Simulation summary

BaPtTeO₆ (No. 149) by DFT-r2SCAN → heat of formation -1.56 eV atom⁻¹
AlN (P63/mmc) by HSE06+BSE → 589 nm refractive index with excitonic contributions included 2.421 [experiment: AlN (P63mc): refractive index 2.15 (at 413.3 nm)]
Pb4ZnS3Se2 (I4mm) by TASK → calculated bandgap 1.26 eV
Mn2Ge2STe3 (R3m) by DFT-r2SCAN (remark: not the ground state) → mass per unit volume 5.748 g/cm3, mean distance to the closest neighbouring atom 2.804 Å, a-axis length 4.086 Å, cell length c 40.15 Å, average distance from the Mn site to its first coordination shell 2.804 Å
MgRuIrGe (No. 216) by TM → volume per atom 13.8 Å³/atom
NbMo₅ (No. 65) by DFT-PBEsol → incompressibility 263 GPa
Zn₂In₂O₅ (No. 160) by sX-LDA → calculated bandgap 2.32 eV [experiment: Zn2In2O5 (phase not stated): band gap 2.8 eV (n-type conducting)]
GaAl₂N₃ (No. 129), under biaxial strain of +2.4% in the (110) plane by DFT-r2SCAN → energy difference ΔE with respect to the unstrained lattice 12.50 meV atom⁻¹, average in-plane stress (tensile positive) 9.191 GPa
LaYPd4Al2 (P-6m2) by PET-OMat-S (machine-learned potential) → incompressibility 92 GPa
loellingite iron diarsenide, at a pressure of 2 GPa by PBEsol+DMFT → calculated bandgap 0.00 eV [experiment: FeAs2 (marcasite, Pnnm) at ambient pressure: band gap 0.2 eV (single crystal, electrical resistivity)]
Nb₂Hf₂GeSi (No. 99) by MACE-MPA-0 (machine-learned potential) → volume per atom 18.0 Å³/atom
Sn2GeSi (Pmm2), at 1 GPa by DFT-r2SCAN → density of states within about 0.2 eV of the Fermi energy 0.032 states/eV per atom
NaLa₂TaS₄O₂ (No. 1) by DFT-r2SCAN → static k value 25.5
NaH2I (P21/m) by SevenNet-0+D3(BJ) (machine-learned potential) → lowest Γ-point phonon frequency excluding acoustic modes (imaginary reported as negative) -78.85 cm⁻¹
Na₂ThP₂ (No. 164), +4.5% strain along [0001], no Poisson relaxation by RS-DDH → calculated lowest direct band-gap energy E_dir 2.311 eV
PtAu₄ (No. 87), under biaxial strain of -1.5% in the (100) plane by DFT-r2SCAN → density of states within about 0.2 eV of the Fermi energy 0.306 states/eV per atom, energy difference ΔE with respect to the unstrained lattice 2.681 meV atom⁻¹, average in-plane stress (tensile positive) -1.771 GPa
RbKLiTiOF₅ (No. 44) by DFT-r2SCAN → heat of formation -3.32 eV atom⁻¹
NbCoNiAl (F-43m) by optB88-vdW → magnetic moment 0.21 μ_B/atom
Ge₂TiCl₈ (No. 12) by TASK → hole effective mass (harmonic mean over directions) 0.667 m0
NaHSe (sodium hydrogen selenide) (No. 107) by GLLB-SC (remark: doubtful) → hole effective mass (harmonic mean over directions) 0.859 m0
AuAlS2 (I-42d) by DFT-HSE06 → calculated lowest direct band-gap energy E_dir 1.934 eV, hole effective mass (harmonic mean over directions) 0.778 m0
ordered Na₀.₈K₀.₂I (No. 71) by DFT-PBEsol → heat of formation -1.45 eV atom⁻¹
hexagonal gadolinium(III) oxide (No. 164) by optB88-vdW+U → largest on-site spin moment 6.837 μ_B
NaCaBN2 (I-4m2) by EV93 → electron effective mass m* 0.54 m0
Na₂BeGeSe₃S (No. 1), under biaxial strain of +0.75% in the (001) plane by DFT-HSE06 → calculated lowest direct band-gap energy E_dir 3.223 eV
GeTiO4 (Cc), +2% biaxial strain in the (100) plane by SevenNet-0 (machine-learned potential) → energy difference ΔE with respect to the unstrained lattice 1.356 meV atom⁻¹, average in-plane stress (tensile positive) 0.685 GPa
RuZn₂ (No. 123) by DFT-PBEsol → G_VRH 46.63 GPa, E_VRH 124.5 GPa, stiffness matrix element C11 231.3 GPa, stiffness matrix element C12 9.46 GPa, stiffness matrix element C13 115.5 GPa, stiffness matrix element C33 245.5 GPa
HfWGa (No. 74) by DFT-r2SCAN → volume per atom 17.3 Å³/atom
HgHI (No. 1) by HSE06+D3(BJ) → calculated bandgap 2.70 eV
ZrRuFeSi (No. 216) by DFT-PBEsol → incompressibility 228 GPa
TeBr₃ (No. 8), at a pressure of 1 GPa by HSE06+D3 → volume per atom 32.9 Å³/atom
CrB-type yttrium monosilicide by DFT-r2SCAN → density of states within about 0.2 eV of the Fermi energy 0.478 states/eV per atom, Fermi-surface average of v_F 4.648 10⁵ m/s